{"formula": "dolomite-type SrB2SnO6", "sg": "R-3", "experiment": "volume 11.82 Å³/atom (diffraction)", "xc": "PBE", "average volume per atom [Å3/atom]": 12.3}
{"formula": "ilmenite-type magnesium metagermanate", "sg": "#148", "case": "under 2.5 GPa", "experiment": "MgGeO3 (ilmenite, R-3): a = 4.936, c = 13.76 Å (high-pressure form); MgGeO3 (ilmenite, R-3) at ambient pressure: density 4.97 g/cm³", "xc": "r²SCAN", "lattice parameter a [Å]": 4.927, "c-axis lattice parameter [Å]": 13.65, "mass density [g/cm^3]": 5.031, "⟨dNN⟩ [Å]": 1.890, "average of the 6 shortest interatomic distances from the Ge site [Å]": 1.904}
{"formula": "Mo2S3Se", "case": "sheet", "xc": "GFN1-xTB (tight binding)", "average in-plane Young's modulus Y2D [N/m]": 77.83}
{"formula": "MgHgS2", "sg": "P-4m2", "xc": "PBEsol", "bulk modulus [GPa]": 59}
{"formula": "HfS₂Se₂Sn", "case": "two-dimensional (2D) nanosheet, ε_biax = +3% in plane", "xc": "PBEsol", "workfunction [eV]": 6.14}
{"formula": "ordered Mg₀.₅Zn₀.₅Se", "sg": "#156", "xc": "PBEsol", "lowest zone-center optical phonon frequency (negative if imaginary) [1/cm]": 37.14}
{"formula": "Fe4Co3Ni", "sg": "P4/mmm", "case": "+1% uniaxial strain along [110]", "xc": "PBE", "net magnetic moment μ [μ_B/atom]": 2.16}
{"formula": "ClNa₂O₈P", "sg": "#143", "case": "under uniaxial strain of -1.5% in the [0001] direction", "xc": "MACE-MPA-0 (machine-learned potential)", "strain energy per atom [meV per atom]": -0.184, "uniaxial stress (tension positive) [GPa]": -0.292}
{"formula": "C₃HfTaW", "sg": "#15", "xc": "optB88-vdW", "average volume per atom [Å3/atom]": 11.4}
{"formula": "Al₅Ta", "sg": "#167", "xc": "LDA", "average volume per atom [Å3/atom]": 15.6}
{"formula": "PbSeSnTe", "sg": "#123", "xc": "PBE", "lattice parameter a [Å]": 4.471, "c-axis lattice parameter [Å]": 6.315, "mass density [g/cm^3]": 7.003, "⟨dNN⟩ [Å]": 3.157, "shortest bond length from Pb to its first coordination sphere [Å]": 3.157, "longest Pb–neighbour distance in the first coordination sphere [Å]": 3.162}
{"formula": "Mn2Ni4CdSi", "sg": "R-3m", "xc": "PBEsol", "net magnetic moment μ [μ_B/atom]": 0.99}
{"formula": "ordered Mg₀.₅Cd₀.₅SnP₂", "sg": "#82", "xc": "PBEsol", "average volume per atom [Å3/atom]": 24.9}
{"formula": "Ge4SSe2Te", "sg": "Pm", "xc": "PW91", "remark": "doubtful: it includes the strain energy of another functional's geometry", "E_f [eV per atom]": -0.18}
{"formula": "O₆SnSr₂Ti", "sg": "#123", "xc": "MACE-MPA-0 (machine-learned potential)", "average volume per atom [Å3/atom]": 13.0}
{"formula": "Cd2HgZnS4", "sg": "P3m1", "case": "P3m1 order with 30% unlike pairs", "xc": "PBE", "average electron effective mass [m₀]": 0.10}
{"formula": "MgS₂Sr", "sg": "#123", "xc": "AM05", "average electron effective mass [m₀]": 0.20}
{"formula": "Cu3AsS4", "sg": "Pmn21", "case": "-0.75% biaxial strain in the (001) plane", "xc": "vdW-DF2", "strain energy per atom [meV per atom]": 0.766, "avg. in-plane stress (+ = tension) [GPa]": -0.846}
{"formula": "GeNiPdSi", "sg": "#6", "xc": "PBEsol", "lattice parameter a [Å]": 5.459, "cell length b [Å]": 3.418, "c-axis lattice parameter [Å]": 5.919, "mass density [g/cm^3]": 7.993, "⟨dNN⟩ [Å]": 2.355, "angle between the a and c axes of the conventional cell [deg]": 90.44}
{"formula": "brookite (titanium dioxide)", "experiment": "formation enthalpy -941.8 kJ/mol (brookite, 298 K)", "xc": "MACE-MPA-0 (machine-learned potential)", "E_f [eV per atom]": -3.19}
{"formula": "ordered Hf₀.₅Zr₀.₅S₂", "sg": "#115", "xc": "PET-MAD-S 1.6+D3(BJ) (machine-learned potential)", "average volume per atom [Å3/atom]": 20.6}
{"formula": "AlGaNSb", "sg": "#156", "case": "lattice fixed to that of GaAlNAs", "xc": "PBEsol", "⟨dNN⟩ [Å]": 2.075, "average of the 4 shortest interatomic distances from the Sb site [Å]": 2.487}
{"formula": "SiCu3", "sg": "Pm-3m", "xc": "LDA", "density of states N(E) averaged over approximately EF ± 0.2 eV [states/eV per atom]": 0.265}
{"formula": "GeO₆Si₂", "sg": "#21", "case": "(100) biaxial strain, ε = -1%", "xc": "LDA", "remark": "doubtful", "directional harmonic mean hole mass ⟨1/mh*⟩⁻¹ [m₀]": 2.618}